When the cesium sodium magnesium selenide CsNaMgSe2 in I-4m2 is calculated with hybrid DFT (HSE06), the cell parameter a is 4.558 Å, the c-axis lattice parameter is 14.88 Å, the theoretical density is 3.632 g/cc and the mean NN distance is 2.954 Å. When intermetallic Co4PtAl5 in P4/mmm (+1.12% [110]/[001] shear strain) is calculated with HSE12s+SOC, the electronic DOS in a window of about ±0.2 eV centered on the Fermi energy is 0.131 states/eV per atom, the strain energy is 0.244 meV/atom and the τ is 1.418 GPa. When bismuth oxyselenide in I4/mmm (under uniaxial strain of +1% in the [100] direction) is calculated with GAM, the V/N is 20 Å^3/atom. In experiments on unstrained Bi2O2Se (I4/mmm), the volume is 18.49 Å³/atom (diffraction). When intermetallic Hf4PtCu in P4/mmm is calculated with DFT-PBEsol (remark: without LO-TO splitting), the highest optical phonon frequency at Γ is 174 1/cm. When the titanium cobalt silicide TiCoSi in P6_3mc is calculated with DFT (r2SCAN), the V/N is 13 Å^3/atom. We ran DFT-PBEsol on the titanium niobium tungsten nitride TiNbW2N4 in Amm2 (remark: without LO-TO splitting) and found that its highest optical phonon frequency at Γ is 629 1/cm. We ran PET-MAD-S 1.6+D3(BJ) (machine-learned potential) on Cu2SiO3 in Cmc21 (-0.8% biaxial strain in the (100) plane) and found that its strain energy is 0.807 meV/atom and its half-trace of the in-plane stress tensor (compression negative) is -0.843 GPa. When InSiO3 in P-31m is calculated with r2SCAN+D3(BJ)-ATM, the one-third of the trace of the high-frequency dielectric tensor is 3.466, the direction-averaged n(0) is 1.862 and the linear birefringence (e-ray index minus o-ray index) is 0.025. We ran DFT (r2SCAN) on intermetallic MgAg2Al2 in C2/m (3 GPa) and found that its V/N is 17 Å^3/atom. We ran hybrid DFT (HSE06) on BaSiSe3 in C2/m and found that its cell parameter a is 11.52 Å, its b-axis lattice constant is 9.414 Å, its c-axis lattice parameter is 5.444 Å, its theoretical density is 4.538 g/cc, its mean NN distance is 2.465 Å and its angle β between the conventional lattice vectors a and c is 94.36 deg. When BaYAgSSe2 in Cmcm is calculated with DFT (r2SCAN), the V/N is 26 Å^3/atom. When cinnabar (mercuric sulfide) in P3_221 is calculated with r2SCAN+D3(BJ), the total energy per atom referenced to the zinc-blende (B3) structure is -33.94 meV/atom. We ran MS1 on intermetallic Ta2V2WCr in P4mm and found that its electronic DOS in a window of about ±0.4 eV centered on the Fermi energy is 1.077 states/eV per atom and its mixing energy relative to Ta4WCr and V4WCr in the P4/mmm structure is 12.10 meV/atom. When intermetallic PdSn in P2_13 is calculated with DFT-PBEsol, the V/N is 18 Å^3/atom. In experiments on PdSn (Pnma), the volume is 18.74 Å³/atom (diffraction). When ordered Hf0.5Zr0.5MoSi in Cm is calculated with PET-MAD-S 1.6 (machine-learned potential), the G_Hill is 99.98 GPa, the polycrystalline Young's modulus (Hill) is 247.9 GPa, the polycrystalline Poisson's ratio ν (Hill average) is 0.240, the longitudinal acoustic velocity (polycrystalline average) is 5.791 km/s, the v_t (polycrystal) is 3.388 km/s and the Debye temperature (elastic) is 439.8 K. When intermetallic CoNi2 in I4/mmm ((001) biaxial strain, ε_∥ = +1%, ε_⊥ = 0) is calculated with SevenNet-0 (machine-learned potential), the min. optical phonon freq. at Γ (imag. as negative) is 161.6 1/cm.